## Mg4OTe3 (space group P-43m)
SevenNet-0 (machine-learned potential) results
bulk modulus B: 46 GPa

## discandium trisulfide (space group C2/c)
PBEsol results
frequency of the lowest Γ-point optical mode (negative values denote imaginary frequencies): 108.3 cm⁻¹
orientation-averaged phonon thermal conductivity at room temperature: 5.614 W/mK
lattice thermal conductivity (κxx + κyy + κzz)/3 at room temperature with one isotope per element: 5.634 W/mK

## C4Si2TaW (space group P3m1)
PET-OMAD-S (machine-learned potential) results
single-crystal elastic constant C44: 49.55 GPa
Voigt-Reuss-Hill Poisson ratio ν_VRH: 0.331
vL (polycrystal): 6.337 km/s
speed of sound (shear waves, polycrystal): 3.183 km/s
θD^el: 466.7 K

## CsAlSi (space group P63/mmc)
revPBE0 results
volume: 33.1 Å³/atom

## BaCd2P2 (space group P-3m1)
r2SCAN results
calculated VBM–CBM gap: 1.12 eV
measured: band gap 1.46 eV (powder, photoluminescence)

## ordered NbW0.5Mo0.5 (space group Pmmm)
LDA results
remark: without LO-TO splitting
top zone-centre optical mode: 280 cm⁻¹

## TiIr5P (space group P4/mmm), on the lattice of TiPt5P
PBEsol results
calculated VBM–CBM gap: 0.00 eV

## Ru-Ag compound RuAg3 (space group P-6m2)
PBEsol results
volume: 15.7 Å³/atom